Computed values

monoclinic CoNi8Ir2 (C2/m, no. 12) / r2SCAN + spin-orbit coupling / magnetic anisotropy constant: 2.55 MJ/m³ / magnetic anisotropy energy: 0.22 meV per magnetic atom / magnetic anisotropy field: 7.6 T / magnetic hardness parameter: 2.11 / bound on the energy product: 143 kJ/m³ / spin magnetisation: 0.85 T
cubic La5Ru3In2 (I213, no. 199) / r2SCAN / electrons per atom (filled shells, In 5s): 1.2 / band centre from the Fermi level (filled shells, In 5s): -5.82 eV / electrons per atom (filled shells, In 5p): 2.0 / band centre from the Fermi level (filled shells, In 5p): -1.98 eV
orthorhombic KTl2F7 (Cmmm, no. 65) / r2SCAN / elastic constant (C11): 144 GPa / elastic constant (C12): 45.0 GPa / elastic constant (C13): 16.3 GPa / elastic constant (C22): 85.5 GPa / elastic constant (C23): 22.1 GPa / elastic constant (C33): 144 GPa
orthorhombic Ti3Ru4Ge (Pmmm, no. 47) / r2SCAN / permittivity at 633 nm (ε1): 24 / permittivity at 633 nm (ε2): 35
triclinic GaNpO4(OH)2 (P-1, no. 2) / r2SCAN / field gradient Vzz (H): 3.98 ×10²¹ V/m² / field gradient's asymmetry (H): 0.09 / quadrupole coupling size (H): 0.275 MHz / highest NQR line (H): 0.212 MHz
tetragonal Na2SrLaF8 (I-4m2, no. 119) / r2SCAN / electrons per atom (filled shells, La 5d): 0.9 / band centre from the Fermi level (filled shells, La 5d): -1.77 eV / electrons per atom (filled shells, La 4f): 0.2 / band centre from the Fermi level (filled shells, La 4f): -0.92 eV / electrons per atom (filled shells, F 2p): 5.6 / band centre from the Fermi level (filled shells, F 2p): -1.03 eV
BaCrO4 (I41/a) / r2SCAN / theoretical band gap: 2.94 eV; vs experiment: BaCrO4 (Pnma): optical gap 2.63 eV (at an unstated temperature)
monoclinic Bi3FeMo2O12 (C2/c, no. 15) / r2SCAN+U / volume: 13.8 Å³ per atom